Computed values

* Cu₃Al (Pmmn): RPBE//rev-vdW-DF2 ΔE_f -0.19 eV atom⁻¹; vs expt.: Cu3Al (phase not stated): formation enthalpy = -16.8 kcal/mol, or -0.182 eV/atom (298 K)
* Nb₇P₄ (C2/m): optB88-vdW//rev-vdW-DF2 (remark: not checked against measurements) ΔE_f (from solid Nb and black phosphorus) -0.85 eV atom⁻¹
* ZrC (Fm3̄m): PBEsol on r2SCAN geometries ΔE_f (against diamond) -0.93 eV atom⁻¹
* ZrBr₃ (P6₃/mcm): rev-vdW-DF2 (remark: not checked against measurements; has imaginary modes; open d shells are described poorly without a U) ΔE_f (from solid Zr and Br₂ gas) -1.64 eV atom⁻¹
* TiZn₂ Laves phase: RPBE//rev-vdW-DF2 (remark: not checked against measurements) ΔE_f -0.19 eV atom⁻¹
* Ru₄Al₁₃ (C2/m): RPBE//rev-vdW-DF2 ΔE_f -0.51 eV atom⁻¹
* β-Ta₂N: rev-vdW-DF2 (remark: not checked against measurements) ΔE_f -1.01 eV atom⁻¹; vs expt.: formation enthalpy = -270.7 kJ/mol (298.15 K, combustion bomb calorimetry)
* CoSi (P2₁3): r²SCAN ΔE_f -0.51 eV atom⁻¹; vs expt.: formation enthalpy = -24 kcal/mol (FeSi type)
* gamma-CuBr (F-43m): rev-vdW-DF2 (remark: not checked against measurements) ΔE_f (from solid Cu and Br₂ gas) -0.39 eV atom⁻¹
* MoAl₃ (C2/m): RPBE//rev-vdW-DF2 ΔE_f -0.31 eV atom⁻¹
* TiBr₂ (P3̄m1): r2SCAN+rVV10//rev-vdW-DF2 (remark: not checked against measurements; has imaginary modes; open d shells are described poorly without a U) ΔE_f (from solid Ti and Br₂ gas) -1.49 eV atom⁻¹
* Th2S3-type Ti₂O₃: optB88-vdW//rev-vdW-DF2 (remark: not checked against measurements) ΔE_f -3.17 eV atom⁻¹; vs expt.: Ti2O3 (R-3c): formation enthalpy = -1520 kJ/mol (298 K)
* Ni₂Al₃ (P3̄m1): r2SCAN+rVV10 on rescaled r2SCAN geometries ΔE_f -0.64 eV atom⁻¹; vs expt.: formation enthalpy = -283 kJ/mol (δ, 298 K)
* TaF₅ (C2/m): RPBE//rev-vdW-DF2 (remark: not checked against measurements; has imaginary modes) ΔE_f -3.14 eV atom⁻¹; vs expt.: formation enthalpy = -1903.3 kJ/mol, or -3.2877 eV/atom (monoclinic, 298 K)
* VF5 (Pnma): optB88-vdW//rev-vdW-DF2 (remark: not checked against measurements; has imaginary modes) ΔE_f -2.85 eV atom⁻¹; vs expt.: formation enthalpy = -1481 kJ/mol (orthorhombic)
* Mo₃Si (Pm3̄n): PBEsol on rescaled r2SCAN geometries ΔE_f -0.37 eV atom⁻¹; vs expt.: formation enthalpy = -116.4 kJ/mol (cubic)